First-principles data

Calculations on a neutral sulfur-on-selenium antisite (SSe) (next to 3 W) in TaWS2Se2 in P3m1 (cell size N_atoms = 24) with DFT-LDA yield a D(E) averaged from about 0.4 eV below to about 0.4 eV above E_F of 0.365 states/eV per atom.

With MVS, we obtain for a 2D form of HfVS2Se2 in C2/m (2-layer) a magnetization M of 0.17 μB per atom.

With MVS, we obtain for MnIr2Al4 in R-3m a D(E) averaged from about 0.2 eV below to about 0.2 eV above E_F of 0.251 states/eV per atom, a degree of spin polarisation around E_F of -30.06 % and a maximum spin magnetic moment on a single atom of 3.653 Bohr magnetons.

With AK13, we obtain for a germanium dopant on a tellurium site (GeTe) in chalcopyrite CuAlTe2 (with 25% germanium) a calculated largest spacing between adjacent energy levels near the Fermi level of 1.006 eV and a calculated electronic gap between occupied and empty levels of 1.006 eV. Experimentally, undoped CuAlTe2 (I-42d) has a band gap of 2.18 eV (single crystal, 80 K, absorption edge from transmission and reflection).

Calculations on CdMg2S3 in Cm with PET-OMAD-S (machine-learned potential) yield an average volume per atom of 23.3 A^3/atom.

With HSE06 hybrid DFT, we obtain for the MgTiO3(100) surface in P-1 (film 15.1 angstroms in thickness) a mean distance to the closest neighbouring atom of 1.834 Å, a separation of the film's two opposite outermost atomic planes of 13.63 Å and a shortest interatomic distance d_min of 1.737 Å.

Calculations on a bismuth dopant on a tellurium site (BiTe) (site 2 of 4) in AsTe2 in P2_1 (site fraction 1/24) with r2SCAN+D3(BJ) yield a unit-cell edge length a of 4.414 Å, a unit-cell parameter b of 11.35 Å, a c of 7.603 Å, an average bond length at the dopant site (2 nearest neighbors) of 2.804 Å and a ΔV_atom/V_atom of -1.253 %.

With PET-OMat-S (machine-learned potential), we obtain for a neutral Ti vacancy in Ti2RuPt5 in Pbam (32-atom cell, from the pure elements) an energy of formation of 3.85 eV.